TiO2 [No. 62], +2.25% shear, axes [100] and [001]
functional: DFT-PBEsol
lowest optical phonon frequency at Γ (imaginary shown as negative): 25.12 cm⁻¹

palladosilicide (Pd2Si), at p = 5 GPa
functional: DFT-PBEsol
lowest optical phonon frequency at Γ (imaginary shown as negative): 56.62 cm⁻¹

SnTiBa2O6 [No. 225]
functional: PET-OMat-S (machine-learned potential)
lowest optical phonon frequency at Γ (imaginary shown as negative): 117.6 cm⁻¹

tetragonal TiBaO3 [No. 99], +1.2% uniaxial strain parallel to [001]
functional: SevenNet-0+D3(BJ) (machine-learned potential)
lowest optical phonon frequency at Γ (imaginary shown as negative): -52.99 cm⁻¹

cubic TiSrO3
functional: DFT-PBE
lowest optical phonon frequency at Γ (imaginary shown as negative): -123.9 cm⁻¹
average electronic part of the relative permittivity: 6.198
measured: electronic permittivity = 5.1 (cubic perovskite, single crystal, ellipsometry)

GaBNP [No. 187], +1% (0001) biaxial strain, out-of-plane dimension fixed
functional: PET-OMat-S+D3(BJ) (machine-learned potential)
lowest optical phonon frequency at Γ (imaginary shown as negative): -59.22 cm⁻¹

orthorhombic tridymite (SiO2) [C2221]
functional: DFT-PBE
lowest optical phonon frequency at Γ (imaginary shown as negative): 55.30 cm⁻¹

Ti3PbO8 [No. 65]
functional: MACE-MPA-0 (machine-learned potential)
lowest optical phonon frequency at Γ (imaginary shown as negative): -122.0 cm⁻¹

Sn2Ga2Pd3 [No. 8]
functional: SevenNet-l3i5 (machine-learned potential)
lowest optical phonon frequency at Γ (imaginary shown as negative): 59.81 cm⁻¹

EuAlGe [P-6m2]
functional: MACE-MPA-0 (machine-learned potential)
lowest optical phonon frequency at Γ (imaginary shown as negative): -41.61 cm⁻¹

Zn2CdTe3 [No. 119], +1.5% shear, axes [001] and [110]
functional: Stillinger-Weber (force field)
lowest optical phonon frequency at Γ (imaginary shown as negative): 60.81 cm⁻¹

NiSe [No. 131], +3% uniaxial strain parallel to [001]
functional: PET-OMat-S (machine-learned potential)
lowest optical phonon frequency at Γ (imaginary shown as negative): 122.8 cm⁻¹

Bi2Te3, 2D form, ε_biax = +2.25% in plane
functional: DFT (LDA)
lowest optical phonon frequency at Γ (imaginary shown as negative): 40.22 cm⁻¹

La2NiSiO6 [P4/mmm]
functional: MACE-MPA-0 (machine-learned potential)
remark: not the ground state
lowest optical phonon frequency at Γ (imaginary shown as negative): -170.5 cm⁻¹

ordered W0.5Mo0.5Se2 [No. 187], +1.6% (0001) biaxial strain, out-of-plane dimension fixed
functional: PBE+D3(BJ)
lowest optical phonon frequency at Γ (imaginary shown as negative): 26.05 cm⁻¹

ordered Cd0.5Zn0.5O [No. 160], +2% (0001) biaxial strain
functional: DFT-PBE
lowest optical phonon frequency at Γ (imaginary shown as negative): 64.70 cm⁻¹